Simulation summary

At the DFT (PBE) level, a sheet of Sn2STe (+2% biaxial strain in its plane) (remark: without LO-TO splitting) shows an ω$_{max}$(Γ) of 276 1/cm.
According to Tersoff (force field), zinc-blende ZnO (+2% biaxial strain in the (111) plane, other dimensions held) (remark: without LO-TO splitting) has an ω$_{max}$(Γ) of 630 1/cm. Experimentally, unstrained ZnO (P63mc) has a highest zone-centre phonon of 551.7 cm⁻¹ (single crystal, 10 K, inelastic neutron scattering).
At the PBE+D3(BJ) level, In4P2AsSb in P-4m2 (remark: without LO-TO splitting) shows an ω$_{max}$(Γ) of 305 1/cm.
At the MACE-MPA-0 (machine-learned potential) level, Hf$_{2}$Ag in I4/mmm (at 6 GPa) (remark: without LO-TO splitting) shows an ω$_{max}$(Γ) of 165 1/cm.
According to PET-OMat-S+D3(BJ) (machine-learned potential), ordered Sn$_{0.125}$Si$_{0.875}$C in Cm (remark: without LO-TO splitting) has an ω$_{max}$(Γ) of 929 1/cm.
According to DFT (PBEsol), GeSi3O8 in Cmmm (remark: without LO-TO splitting) has an ω$_{max}$(Γ) of 900 1/cm.
At the PET-OMAD-S+D3(BJ) (machine-learned potential) level, WMoS$_{2}$Se$_{2}$ in P$\bar{6}$m2 (-1.5% biaxial strain in the (0001) plane) (remark: without LO-TO splitting) shows an ω$_{max}$(Γ) of 463 1/cm.
At the DFT (PBE) level, ordered Ta$_{0.5}$Nb$_{0.5}$N in Imm2 (remark: without LO-TO splitting) shows an ω$_{max}$(Γ) of 578 1/cm.
At the SevenNet-l3i5 (machine-learned potential) level, ordered CdS$_{0.5}$Se$_{0.5}$ in P3m1 (at 1.5 GPa) (remark: without LO-TO splitting) shows an ω$_{max}$(Γ) of 252 1/cm.
At the CHGNet 0.3.0+D3(BJ) (machine-learned potential) level, PbSiP$_{2}$ in P3m1 (at 4 GPa) (remark: doubtful: it relaxed to a cell whose proportions differ from the given one's by over 8%; without LO-TO splitting) shows an ω$_{max}$(Γ) of 418 1/cm.
At the DFT (PBEsol) level, ordered Hf$_{0.5}$Zr$_{0.5}$O$_{2}$ in Cmmm (+1.5% biaxial strain in the (001) plane) (remark: without LO-TO splitting) shows an ω$_{max}$(Γ) of 757 1/cm.
According to rVV10, Ba$_{2}$Bi$_{2}$Te$_{5}$ in P$\bar{3}$m1 (remark: without LO-TO splitting) has an ω$_{max}$(Γ) of 103 1/cm.
According to SevenNet-0 (machine-learned potential), YIr2Si2 in I4/mmm (remark: without LO-TO splitting) has an ω$_{max}$(Γ) of 413 1/cm.
At the DFT-LDA level, TaTe$_{4}$ in P4/mcc (remark: without LO-TO splitting) shows an ω$_{max}$(Γ) of 186 1/cm.
At the PET-OMat-S (machine-learned potential) level, InGa2As2Sb in Imm2 (-2% biaxial strain in the (001) plane) (remark: without LO-TO splitting) shows an ω$_{max}$(Γ) of 247 1/cm.
According to MACE-MPA-0 (machine-learned potential), Be$_{2}$Ge in Fm$\bar{3}$m (+2.25% biaxial strain in the (110) plane) (remark: without LO-TO splitting) has an ω$_{max}$(Γ) of 384 1/cm.
At the PET-OMat-S (machine-learned potential) level, ZrHfN2 in P-6m2 (remark: without LO-TO splitting) shows an ω$_{max}$(Γ) of 625 1/cm.
At the DFT (PBEsol) level, SnZrSi2O8 in I-4m2 (remark: without LO-TO splitting) shows an ω$_{max}$(Γ) of 991 1/cm.
According to Stillinger-Weber (force field), Cd$_{2}$HgSe$_{3}$ in I$\bar{4}$m2 (remark: without LO-TO splitting) has an ω$_{max}$(Γ) of 252 1/cm.
At the DFT-LDA level, ordered InAs$_{0.5}$P$_{0.5}$ in P$\bar{4}$m2 (+2.4% biaxial strain in the (001) plane) (remark: without LO-TO splitting) shows an ω$_{max}$(Γ) of 297 1/cm.
At the SevenNet-l3i5 (machine-learned potential) level, CaZnH$_{4}$ in Cmmm (remark: doubtful: it relaxed to a cell whose proportions differ from the given one's by over 8%; without LO-TO splitting) shows an ω$_{max}$(Γ) of 1608 1/cm.
According to PBE+D3(BJ), ordered HfS$_{0.5}$Se$_{1.5}$ in P3m1 (remark: without LO-TO splitting) has an ω$_{max}$(Γ) of 301 1/cm.
According to revPBE, ordered Al$_{0.5}$In$_{0.5}$N in P$\bar{4}$m2 (remark: without LO-TO splitting) has an ω$_{max}$(Γ) of 607 1/cm.
At the MACE-MPA-0+D3(BJ) (machine-learned potential) level, InB$_{3}$N$_{3}$As in Pmm2 (remark: doubtful: it relaxed to a cell whose proportions differ from the given one's by over 8%; without LO-TO splitting) shows an ω$_{max}$(Γ) of 1236 1/cm.